hybrid DFT (HSE06) predicts that Y$_4$BSeS$_2$ (Imma) (Imma order with 62% unlike pairs) (remark: doubtful: it includes the strain energy of another functional's geometry) has a formation enthalpy of -1.70 eV atom⁻¹.

DFT (r2SCAN) predicts that Pb$_4$SnS$_2$Se$_3$ (R$\bar{3}$m) has a formation enthalpy of -0.62 eV atom⁻¹.

vdW-DF2 gives ZnBr$_3$ (C2) (on the lattice of CdBr3) (remark: doubtful: it relaxed to a cell whose proportions differ from the given one's by over 8%) a hole conductivity effective mass (directional harmonic mean) of 2.569 m₀.

MACE-MPA-0 (machine-learned potential) gives Pb$_3$SnSeTe$_3$ (R3m) (remark: without LO-TO splitting) an ω$_{max}$(Γ) of 152 cm^-1.

MACE-MPA-0 (machine-learned potential) predicts that hexagonal LiO (+1.5% uniaxial strain along [1-100]) has an E$_{strain}$ of 0.821 meV/atom and a uniaxial stress σ (positive in tension) of 2.026 GPa.

GW (G0W0 from r²SCAN) gives Cd$_4$Zn$_2$S$_3$Te$_3$ (Cm) (-1% biaxial strain in the (001) plane) a calculated direct band gap of 1.131 eV.

MACE-MPA-0 (machine-learned potential) predicts that Fe3Co4 (I4/mmm) (remark: without LO-TO splitting) has an ω$_{max}$(Γ) of 258 cm^-1.

B3LYP gives HgZnSi2O6 (P3m1) a calculated VBM–CBM gap of 1.48 eV.

SevenNet-0 (machine-learned potential) predicts that BaSrZrTaO6 (P4/nmm) has an atomic volume of 14.4 Å³ per atom.

SCAN+rVV10 gives InNbBr$_5$ (Imma) (remark: doubtful: it includes the strain energy of another functional's geometry) a formation enthalpy of -0.99 eV atom⁻¹.

revPBE0 predicts that LiLa$_2$TaO$_6$ (P2$_1$/c) has an atomic volume of 13.2 Å³ per atom.

PET-OMat-S (machine-learned potential) gives MgZr$_2$Pt$_4$Zn (R$\bar{3}$m) (remark: without LO-TO splitting) an ω$_{max}$(Γ) of 274 cm^-1.

rVV10 gives C2H7ClN4O4Se (P-1) a min. optical phonon freq. at Γ (imag. as negative) of 41.76 cm^-1.

hybrid DFT (HSE06) gives PtCoGeSi (P4mm) (on the lattice of PtTiGeSi) (remark: doubtful: differences from other cells or methods may come from unequal k-meshes, smearings or other settings) a G$_{VRH}$ of 30.23 GPa, a VRH Young's modulus of 80.32 GPa, an elastic stiffness constant C$_{11}$ of 111.4 GPa, an elastic stiffness constant C$_{12}$ of 81.03 GPa, an elastic stiffness constant C$_{13}$ of 60.57 GPa and an elastic stiffness constant C$_{33}$ of 89.14 GPa.

MS-PBEl gives AlIn$_2$N$_2$P (Imm2) an atomic volume of 16.9 Å³ per atom.

DFT (LDA) predicts that Mo$_2$As$_2$P (Amm2) (remark: doubtful: it includes the strain energy of another functional's geometry) has an energy measured from that of the Imm2 ordering with an unlike-pair fraction of 30% of -70.52 meV/atom.

hybrid DFT (HSE06) gives Ga2Se2Te (I41md) (+0.5% biaxial strain in the (100) plane) a calculated direct band gap of 2.636 eV, a hole conductivity effective mass (directional harmonic mean) of 0.501 m₀, an E$_{strain}$ of 0.133 meV/atom and a half-trace of the in-plane stress tensor (compression negative) of 0.265 GPa.

hybrid DFT (HSE06) predicts that CaCo$_2$P$_2$ (I4/mmm) has a density of states N(E) averaged over approximately E$_F$ ± 0.2 eV of 0.285 states/eV per atom, a spin polarization around the Fermi energy of 11.30 % and a largest local magnetic moment (spin contribution) of 0.882 Bohr magnetons. Measurements on CaCo2P2 (I4/mmm) find an ordered moment of 0.35 μB (single crystal, for Co, 4.2 K, zero-field 59Co NMR).

DFT (PBEsol) predicts that Rh8Al5Ga3 (P1) (P1 order with 50% unlike pairs) has an atomic volume of 13.7 Å³ per atom.

vdW-DF2 predicts that Y3Mn4Ge4 (Immm) has a density of states N(E) averaged over approximately E$_F$ ± 0.4 eV of 0.934 states/eV per atom, a spin polarization around the Fermi energy of -37.31 % and a largest local magnetic moment (spin contribution) of 2.729 Bohr magnetons.

PBEsol+DMFT predicts that Be$_3$MoN$_3$ (Cmcm) has a max. long-lived d moment (PM state) of 0.205 Bohr magnetons, a highest instantaneous on-site magnetic moment of the d electrons of 1.706 Bohr magnetons and a quasi-particle mass in units of the bare band mass of 1.141.

DFT (PBEsol) gives V$_5$CdC$_2$ (Immm) a Debye temperature Θ$_D$ from the average sound velocity of 538.1 K.

DFT (PBEsol) gives MgZn$_4$SSe$_4$ (R3m) (+0.75% biaxial strain in the (10-10) plane) an atomic volume of 22.6 Å³ per atom.

hybrid DFT (HSE06) predicts that Hg$_5$ZnSTe$_5$ (P3m1) has a calculated VBM–CBM gap of 0.00 eV.